Calculated properties

compound  symmetry  system  functional  remark  result  measured
rhombohedral Ni2SSe2  R-3m  -  rev-vdW-DF2  -  DOS within ~0.2 eV of EF 0.622 states/eV per atom  -
hexagonal PtZn2Ge  P63/mmc  (0001) plane strained biaxially by -3%  LDA  -  DOS within ~0.2 eV of EF 0.221 states/eV per atom  -
L12-ordered CoPt3  -  uniaxially strained by +0.5% along [001]  MS-PBEl  -  DOS within ~0.2 eV of EF 1.365 states/eV per atom; mean Fermi speed 3.267 10⁵ m/s; spin polarisation near the Fermi level -49.24 %; max. atomic spin moment ms 2.186 Bohr magnetons  unstrained CoPt3 (Pm-3m): ordered moment = 1.64 μB (for Co, polarized neutron diffraction)
ZrAl3-type Pd3In  -  (001) plane strained biaxially by +1%  LDA  doubtful: the average over energy may be far from the value at the Fermi level itself, and can even change the other way  DOS within ~0.2 eV of EF 0.417 states/eV per atom  -
1T-SiTe2  P-3m1  -1.5% uniaxial strain along [11-20]  HISS  doubtful: the k-mesh, or the interpolation on it, may be too coarse  DOS within ~0.2 eV of EF 0.271 states/eV per atom; mean Fermi speed 5.577 10⁵ m/s  -
monoclinic ZrPtSi3  P2/m  -  HSE06  -  DOS within ~0.2 eV of EF 0.204 states/eV per atom  -
monoclinic Nb2WSiGe5  C2  -  r2SCAN  -  DOS within ~0.2 eV of EF 0.302 states/eV per atom; VRH shear modulus G 127.6 GPa; modulus of elasticity (Hill average) 306.2 GPa; Poisson's ratio from the Hill-averaged bulk and shear moduli 0.200; longitudinal sound speed in the polycrystalline material 6.128 km s⁻¹; aggregate shear-wave velocity VS 3.754 km s⁻¹  -
USi3  Pm-3m  +1.5% biaxial strain in the (001) plane, other dimensions held  r2SCAN+rVV10  -  DOS within ~0.2 eV of EF 0.697 states/eV per atom; mean Fermi speed 4.460 10⁵ m/s; strain energy per atom 7.039 meV/atom; average in-plane stress (tensile positive) 4.643 GPa  -
orthorhombic Ba2Ru4As3P  Amm2  -  N12  -  DOS within ~0.2 eV of EF 0.343 states/eV per atom  -
Co3CuO  Pm-3m  -  r2SCAN  -  DOS within ~0.2 eV of EF 0.959 states/eV per atom; spin polarisation near the Fermi level -81.13 %; VRH shear modulus G 80.68 GPa; modulus of elasticity (Hill average) 210.6 GPa; elastic stiffness constant C11 335.6 GPa; elastic stiffness constant C12 102.4 GPa  -
monoclinic AgCu2Al  Pm  uniaxially strained by +2.4% along [010]  r2SCAN  -  DOS within ~0.2 eV of EF 0.261 states/eV per atom; tension-positive uniaxial stress 0.977 GPa  -
trigonal Mn2Pt5Co  P3m1  (0001) plane strained biaxially by +1.5%  MS0  -  DOS within ~0.2 eV of EF 0.726 states/eV per atom; spin polarisation near the Fermi level 33.41 %; max. atomic spin moment ms 3.996 Bohr magnetons  -
orthorhombic CoRuAgCu  Pmm2  -  HSE12s  doubtful: it relaxed to a cell whose proportions differ from the given one's by over 8%  DOS within ~0.2 eV of EF 0.372 states/eV per atom; spin polarisation near the Fermi level -40.03 %; max. atomic spin moment ms 2.612 Bohr magnetons  -
MgSn2HgTe4  P2/m  -  PBEsol  -  DOS within ~0.2 eV of EF 0.302 states/eV per atom  -
tetragonal Ca2Ni4AgBi3  P-4m2  -  vdW-DF3-opt1  -  DOS within ~0.2 eV of EF 0.554 states/eV per atom  -
ScCo2Ga2  I4/mmm  -  PBEsol  -  DOS within ~0.2 eV of EF 0.854 states/eV per atom  -